We ran HSE06+D3 on PtHf<sub>2</sub>S<sub>6</sub> (space group P-3m1) (-1% uniaxial deformation along [11-20]) and found that its volume per atom is 21.2 Å3/atom.
When Ca<sub>2</sub>SrSSe<sub>2</sub> (space group Immm) (-3.6% (001) biaxial strain, out-of-plane dimension fixed) is calculated with r²SCAN+D3(BJ), the one-third of the trace of the high-frequency dielectric tensor is 4.984 and the isotropically averaged refractive index n(λ → ∞) is 2.232.
We ran vdW-DF on HgK<sub>2</sub>Se (space group Fm-3m) and found that its compression modulus is 26 GPa.
When MoZrN (space group P4/nmm) (at 4 GPa) is calculated with HSE06, the D(E) averaged from about 0.2 eV below to about 0.2 eV above E<sub>F</sub> is 0.308 states/eV per atom.
When CdV<sub>2</sub>O<sub>6</sub> (cadmium metavanadate) (space group Amm2) is calculated with SOGGA (remark: doubtful), the direction-averaged hole mass m<sub>h</sub> (harmonic mean) is 1.914 m_0.
We ran rVV10 on ZrTeS<sub>4</sub> (space group P2/m) and found that its wavenumber of the lowest-lying optical phonon at the Brillouin zone centre (negative if imaginary) is 39.99 cm^-1.
We ran HSE06 on AlGaScN<sub>3</sub> (space group Imm2) (at 7.5 GPa) and found that its theoretical band-gap energy is 2.98 eV.
In the lab, MgMoN2 (P63/mmc) shows a volume of 9.68 Å³/atom (298 K, diffraction). We ran HSE06 on MgMoN2 (space group P63/mmc) and found that its volume per atom is 9.5 Å3/atom.